Simulation summary

With SevenNet-l3i5 (machine-learned potential), we obtain for MoIr2 (space group I41/amd) a formation energy per atom of -0.26 eV atom⁻¹.
Calculations on hexagonal Nb3Ru3GeSi2 (space group #189) with N12 yield a formation energy per atom of -0.73 eV atom⁻¹.
Calculations on monoclinic Pd5Se (space group #12) with r2SCAN+D3(BJ) yield a formation energy per atom of -0.12 eV atom⁻¹.
Calculations on rhombohedral ordered Sn0.25Ge0.75 (space group #148) with BLYP (remark: doubtful: it includes the strain energy of another functional's geometry) yield a formation energy per atom of 0.24 eV atom⁻¹.
With PBEsol, we obtain for trigonal Al4N2PAs (space group #156) a formation energy per atom of -0.62 eV atom⁻¹.
When VSi2 (P6422) is measured, the formation enthalpy is -112.4 kJ/mol (powder, high-temperature calorimetry). Calculations on hexagonal VSi2 with PBEsol yield a formation energy per atom of -0.59 eV atom⁻¹.
With PBEsol, we obtain for orthorhombic V2NiRu7Si6 (space group #42) a formation energy per atom of -0.60 eV atom⁻¹.
Calculations on trigonal MoVC2 (space group #164) with PBEsol yield a formation energy per atom of -0.12 eV atom⁻¹.
Calculations on tetragonal CsKPdH4 (space group #119) with PET-MAD-S 1.6 (machine-learned potential) yield a formation energy per atom of -0.31 eV atom⁻¹.
With PET-OMAD-S (machine-learned potential), we obtain for tetragonal ordered Hf0.5Zr0.5Si (space group #123) a formation energy per atom of -0.68 eV atom⁻¹.
Calculations on monoclinic La4B2O5 (space group #12) with PBEsol+D3(BJ) (remark: doubtful: it includes the strain energy of another functional's geometry) yield a formation energy per atom of -2.51 eV atom⁻¹.
Calculations on SrPd2Ge2 (space group I4/mmm) with LDA (remark: doubtful: it includes the strain energy of another functional's geometry) yield a formation energy per atom of -0.74 eV atom⁻¹.
With vdW-DF, we obtain for tetragonal Mg4IrCu (space group #123) (remark: doubtful: it includes the strain energy of another functional's geometry) a formation energy per atom of -0.24 eV atom⁻¹.
With BEEF-vdW, we obtain for a two-dimensional (2D) nanosheet of monoclinic ordered W0.2Mo0.8S2 (space group #8) (1 layer) (remark: doubtful: it includes the strain energy of another functional's geometry) a formation energy per atom of -0.85 eV atom⁻¹.
Calculations on orthorhombic Co3Ni3In2 (space group #69) with LDA (remark: doubtful: it includes the strain energy of another functional's geometry) yield a formation energy per atom of 0.08 eV atom⁻¹.
With r2SCAN, we obtain for Mg2Cd3S3Se2 (space group R3m) a formation energy per atom of -1.11 eV atom⁻¹.
With rSCAN, we obtain for Ga2TeS (space group P63mc) (remark: doubtful: it includes the strain energy of another functional's geometry) a formation energy per atom of -0.55 eV atom⁻¹.
With TM, we obtain for tetragonal MgAuZn2 (space group #119) (remark: doubtful: it includes the strain energy of another functional's geometry) a formation energy per atom of -0.21 eV atom⁻¹.
With r2SCAN+rVV10, we obtain for monoclinic CoTa2Se6 (space group #12) a formation energy per atom of -0.68 eV atom⁻¹.
Calculations on rhombohedral GeSb2Se2Te2 (space group #166) with PBEsol yield a formation energy per atom of -0.07 eV atom⁻¹.
Calculations on rhombohedral Ag2PbSnCl6 (space group #146) with MACE-MPA-0 (machine-learned potential) yield a formation energy per atom of -0.95 eV atom⁻¹.
Calculations on cubic Fe5Rh3 (space group #229) with PET-OMat-S (machine-learned potential) yield a formation energy per atom of -0.02 eV atom⁻¹.
With r2SCAN+D3(BJ), we obtain for monoclinic NbPtS2Se2 (space group #6) a formation energy per atom of -0.69 eV atom⁻¹.
With LDA, we obtain for tetragonal HfTaNb2Ni4Si8 (space group #107) (remark: doubtful: it includes the strain energy of another functional's geometry) a formation energy per atom of -0.65 eV atom⁻¹.
With AM05, we obtain for tetragonal InGa2Te4 (space group #121) (remark: doubtful: it includes the strain energy of another functional's geometry) a formation energy per atom of -0.23 eV atom⁻¹.
With LDA, we obtain for monoclinic Ca2Cu2Ga (space group #15) (remark: doubtful: it includes the strain energy of another functional's geometry) a formation energy per atom of -0.28 eV atom⁻¹.
With HSE06, we obtain for Sr2La2CoTe2O12 (space group R-3) a formation energy per atom of -2.31 eV atom⁻¹.
With HSE06, we obtain for cubic Mn2Co21B6 (space group #225) (remark: doubtful: it includes the strain energy of another functional's geometry) a formation energy per atom of -0.10 eV atom⁻¹.
Calculations on tetragonal NdCuGa3 (space group #107) with SevenNet-0 (machine-learned potential) yield a formation energy per atom of -0.53 eV atom⁻¹.
With r2SCAN+rVV10, we obtain for trigonal MnPdPtO6 (space group #149) a formation energy per atom of -1.03 eV atom⁻¹.
Calculations on monoclinic Sn6S5 (space group #12) with PBEsol yield a formation energy per atom of -0.36 eV atom⁻¹.
With PET-OMat-S+D3(BJ) (machine-learned potential), we obtain for tetragonal ordered Hf0.8Ti0.2Zn (space group #123) a formation energy per atom of -0.21 eV atom⁻¹.